DFT results

B2 NiGa in Pm-3m, compare: structure / LDA / calculated LDA band gap 0.00 eV
CoP2 in Pnnm, compare: structure / LDA / calculated LDA band gap 0.00 eV [observed: CoP2 (P21/c): band gap = 0.34 eV (powder, temperature dependence of resistivity)]
S phase (MgCuAl2), compare: elements / LDA / calculated LDA band gap 0.00 eV
Au1 Cu1 I4 K2 in Fmm2, compare: mixture / LDA / calculated LDA band gap 2.04 eV
Br3 Cl3 Mg2 Na2 in R3, compare: mixture / LDA / calculated LDA band gap 3.93 eV
Li3(N3)Cl2 in C2/m, compare: mixture / LDA / calculated LDA band gap 4.31 eV
Ge1 Mg1 Zr1 in Pnma, compare: mixture / LDA / calculated LDA band gap 0.00 eV
ThCl4 in I41/amd, compare: structure / LDA / calculated LDA band gap 3.66 eV
δ-HfN, compare: structure / LDA / calculated LDA band gap 0.00 eV [observed: band gap = 0 eV (a metal, no gap)]
B4 C4 Lu6 O22 in P21/c, compare: mixture / LDA / calculated LDA band gap 3.41 eV
Ag2 Li1 Pd2 in R-3m, compare: mixture / LDA / calculated LDA band gap 0.00 eV
H1 O2 Rh1 in R3m, compare: structure / LDA / calculated LDA band gap 1.02 eV